Computed values

formula	space group	system	experiment	functional	result
SnGe2STe2	P3m1	-	-	PET-OMAD-S (machine-learned potential)	C44 33.75 GPa; Hill-averaged Poisson ratio 0.262; longitudinal wave velocity of the polycrystalline aggregate 3.426 km/s; shear sound speed (polycrystalline) 1.947 km/s; elastic Debye temperature θD 219.1 K
bcc Ru	-	-	Ru (P63/mmc): volume 13.57 Å³/atom (diffraction)	r2SCAN	volume per atom 14 Å³/atom
Ba2 O3 Sr1	No. 63	under 1.5 GPa	-	DD-RSH-CAM	computed band gap Eg 5.3 eV
Ca3Te2Se	Immm	-	-	SevenNet-l3i5 (machine-learned potential)	lowest optical phonon frequency at Γ (imaginary shown as negative) 67.39 cm⁻¹